ZnB2O4 (space group Cccm) by HSE -> calculated Eg (direct) 5.483 eV
Pb2SeTe (space group R-3m), +3% biaxial strain in the (0001) plane by r²SCAN -> calculated Eg (direct) 0.878 eV; vs experiment: unstrained PbSe0.5Te0.5 (alloy, Fm-3m): band gap = 0.3 eV (300 K, optical gap)
wurtsalt ZnZrN2 (space group P3m1), at 2.5 GPa by r²SCAN -> calculated Eg (direct) 3.098 eV
NaAlBiH (space group P63mc) by r2SCAN+D3(BJ) -> calculated Eg (direct) 1.419 eV
InGaPAs (space group P3m1), -0.8% biaxial strain in the (10-10) plane by r2SCAN-L -> calculated Eg (direct) 0.296 eV
ordered Hg0.8Zn0.2S (space group I-4m2) by r²SCAN -> calculated Eg (direct) 0.162 eV
CuAu-type CuInSe2, -3% isotropic strain within the (001) plane by HSE -> calculated Eg (direct) 0.757 eV; vs experiment: unstrained CuInSe2 (chalcopyrite, I-42d): band gap = 1.02 eV
Al3NP2 (space group Imm2), under an applied pressure of 5 GPa by B1WC -> calculated Eg (direct) 1.007 eV
cubic Ca2Sn (space group Fm-3m), +1% uniaxial strain along [001] by DD-RSH-CAM -> calculated Eg (direct) 1.107 eV; vs experiment: unstrained Ca2Sn (PbCl2 type, Pnma): band gap = 0.9 eV
In7P6Sb (space group R3m) by HISS -> calculated Eg (direct) 0.363 eV
CdP2 (space group I4122), constrained to the CdAs2 lattice by GGA-PBEsol -> calculated Eg (direct) 1.002 eV; vs experiment: unstrained CdP2 (P43212): band gap = 2.06 eV (single crystal, 300 K)
InGa3Al2N6 (space group Cm) by HISS+SOC -> calculated Eg (direct) 3.794 eV, direction-averaged hole mass mh (harmonic mean) 0.606 m0
KTaO3 (space group Pm-3m), +2% strain along the [111] axis, no transverse cell relaxation by r²SCAN -> calculated Eg (direct) 3.164 eV; vs experiment: unstrained KTaO3 (Pm-3m): smallest direct gap = 4.35 eV (single crystal, spectroscopic ellipsometry)
KN3 (space group R-3m) by GW (G0W0 from r2SCAN) -> calculated Eg (direct) 7.545 eV
GaAlN2 (space group R-3m), at 3 GPa by HSE -> calculated Eg (direct) 4.076 eV
alpha-cristobalite GeO2 (space group P41212), +1.5% uniaxial deformation along [100] by HISS -> calculated Eg (direct) 6.811 eV, strain energy 0.498 meV per atom, uniaxial stress (tension positive) 0.753 GPa; vs experiment: unstrained GeO2 (rutile, P42/mnm): band gap = 4.68 eV (10 K, optical absorption)
ZnMoO4 (space group I41/a), under an applied pressure of 12 GPa by HSE -> calculated Eg (direct) 3.158 eV; vs experiment: ZnMoO4 (wolframite, P2/c) at ambient pressure: band gap = 3.22 eV
YCd2SbO6 (space group R3) by MGGAC -> calculated Eg (direct) 2.839 eV
K4H2ClBr (space group P2/m) by GGA-PBEsol -> calculated Eg (direct) 3.596 eV
hexagonal Na3Sb, under an applied pressure of 4 GPa by WC -> calculated Eg (direct) 0.802 eV; vs experiment: Na3Sb (α, P63/mmc) at ambient pressure: band gap = 1.1 eV
half-Heusler LuNiSb (space group F-43m) by HSE -> calculated Eg (direct) 1.515 eV
K2CuIrH6 (space group P-3m1), -0.5% biaxial strain in the (0001) plane by mBJ -> calculated Eg (direct) 2.651 eV
SrMgO2 (space group I41/amd) by HSE -> calculated Eg (direct) 4.903 eV
NbRuP (space group F-43m) by DFT-LDA (remark: doubtful: the gap is so narrow that the bands may be crossed or inverted) -> calculated Eg (direct) 1.376 eV
ordered Hf0.5Zr0.5GeO4 (space group I-4m2), ε_biax = +3% in the (100) plane, all other strains zero by r²SCAN -> calculated Eg (direct) 4.569 eV
ordered Sn0.5Si0.5O2 (space group I-4), under an applied pressure of 5 GPa by r2SCAN+D3(BJ) -> calculated Eg (direct) 4.120 eV
Na3In2GaO6 (space group P-31m), -2% uniaxial deformation along [0001] by GW (G0W0 from r2SCAN) -> calculated Eg (direct) 4.347 eV
MgZrN2 (space group R-3m) by QSGW -> calculated Eg (direct) 3.530 eV
α-SnS (space group Pnma) by GGA-PBEsol (remark: doubtful: it relaxed to a cell whose proportions differ from the given one's by over 8%) -> calculated Eg (direct) 0.659 eV; vs experiment: smallest direct gap = 1.3 eV (orthorhombic, approximate)
AlAsO4 (space group P2/c) by GGA-PBEsol -> calculated Eg (direct) 2.586 eV
half-Heusler TiIrAs by B1WC -> calculated Eg (direct) 1.657 eV
Cu2GaBS4 (space group I-4), +1.5% uniaxial deformation along [100] by rev-vdW-DF2 -> calculated Eg (direct) 1.670 eV